Calculated properties

| Crystal | Space group | System | Method | Remark | Result | measured |
|---|---|---|---|---|---|---|
| Zr4SnC2Se | P-6m2 | -0.75% biaxial strain in the (0001) plane | PBEsol | - | V/N 16.6 A^3/atom | - |
| PbTi$_{2}$GeO$_{6}$ | Fm-3m | at 8 GPa | r²SCAN | - | calculated E$_{g}$ (direct) 2.140 eV | - |
| Nb$_{2}$O$_{5}$ | P-1 | at 16 GPa | HSE06+D3 | - | V/N 10.2 A^3/atom | Nb2O5 (C2/c) at ambient pressure: volume = 11.91 Å³/atom (diffraction) |
| C$_{4}$HN$_{5}$ | P2$_{1}$/c | ε$_{biax}$ = +1.6% in the (010) plane | rVV10 | - | strain energy 0.748 meV atom⁻¹; avg. in-plane stress (+ = tension) 0.588 GPa | - |
| CoNi$_{2}$InSb | P-6m2 | -0.75% axial strain in the [1-100] direction | r²SCAN | - | V/N 15.3 A^3/atom | - |
| CoPSe | P2$_{1}$3 | with the lattice vectors of CoPS | HSE06 | - | calculated E$_{g}$ (direct) 2.100 eV | - |
| TiPdAu | I4mm | - | SevenNet-l3i5 (machine-learned potential) | - | C$_{44}$ 47.47 GPa; Hill-averaged Poisson ratio 0.393 | - |
| ZnCl$_{2}$ | - | free-standing 2D crystal, biaxially strained in plane by +0.75% | PBEsol+U | - | strain energy 0.629 meV atom⁻¹; average in-plane stress σ$_{2D}$ (+ tensile, − compressive) 0.474 N/m | - |
| MgZnTe$_{2}$O$_{8}$ | P2 | - | rSCAN | - | V/N 11.0 A^3/atom | - |
| MgAl | C2/m | with the lattice vectors of MgGa | r²SCAN | - | N(E) within ~0.2 eV of E$_{F}$ 0.421 states/eV per atom | - |
| La$_{2}$Pd$_{2}$Ag | Cmmm | ε$_{biax}$ = -3% in the (001) plane | LDA | - | N(E) within ~0.2 eV of E$_{F}$ 0.708 states/eV per atom | - |
| Ba$_{3}$Be$_{3}$As$_{2}$PH$_{3}$ | R3 | ε$_{biax}$ = +2.4% in the (10-10) plane | PET-OMAD-S (machine-learned potential) | - | strain energy 7.161 meV atom⁻¹; avg. in-plane stress (+ = tension) 2.611 GPa | - |
| CrPd | P4/mmm | - | PBEsol | - | bulk modulus B 144 GPa | - |
| CoIn$_{3}$ | P4$_{2}$/mnm | +1.5% axial strain in the [110] direction | PET-OMat-S (machine-learned potential) | - | V/N 21.3 A^3/atom | unstrained CoIn3 (P42/mnm): volume = 20.70 Å³/atom (diffraction) |
| SnIBr$_{2}$ | C2/m | - | GW (G₀W₀@r2SCAN) | - | calculated E$_{g}$ (direct) 4.313 eV | - |
| Fe$_{2}$NiSn$_{3}$ | Cmmm | - | HSE06 | without LO-TO splitting | highest optical phonon frequency at Γ 253 cm^-1 | - |
| CdCuAs | I41md | - | PBEsol | - | density ρ 7.535 g/cm^3; mean nearest-neighbour distance 2.532 Å; a-axis lattice constant 3.876 Å; unit-cell edge length c 14.72 Å; ⟨d$_{NN}$⟩ (Cd site, 12-fold coordination) 3.044 Å | - |
| montroydite (HgO) | Pnma | -2.4% biaxial strain in the (010) plane | HSE06+D3 | - | average electron effective mass 0.97 m_0 | - |
| Hf$_{2}$NiSi$_{2}$ | C2/m | - | SOGGA11 | - | N(E) within ~0.2 eV of E$_{F}$ 0.553 states/eV per atom | - |
| Mg$_{2}$PbS$_{3}$ | P-3m1 | - | PBEsol | - | calculated E$_{g}$ (direct) 1.775 eV | - |
| ScPdGa | Pnma | - | HSE06 | doubtful: it includes the strain energy of another functional's geometry | ΔE$_{f}$ -0.99 eV atom⁻¹ | - |
| double perovskite Ba$_{2}$ZnMoO$_{6}$ | - | - | HSE06 | - | V/N 13.3 A^3/atom | - |
| Bi2Te3-type In$_{2}$Te$_{3}$ | R-3m | +1.5% axial strain in the [11-20] direction | r2SCAN+D3(BJ) | - | unit-cell edge length c 29.16 Å; density ρ 6.564 g/cm^3; mean nearest-neighbour distance 2.925 Å; shortest In–X distance (X in the first shell) 2.875 Å; maximum first-shell In–neighbour separation r$_{max}$ 3.164 Å; mean transverse normal strain -0.519 % | In2Te3 (tetradymite type, R-3m): a = 4.27, c = 29.65 Å (high-pressure phase); unstrained In2Te3 (F-43m): density = 5.75 g/cm³ |
| CrIr3 | Pm-3m | -0.75% uniaxial strain along [111] | r2SCAN+SOC | - | N(E) within ~0.2 eV of E$_{F}$ 0.683 states/eV per atom; max. atomic spin moment m$_{s}$ 2.447 μ_B; maximum on-site orbital magnetic moment (absolute value) 0.078 μ_B | - |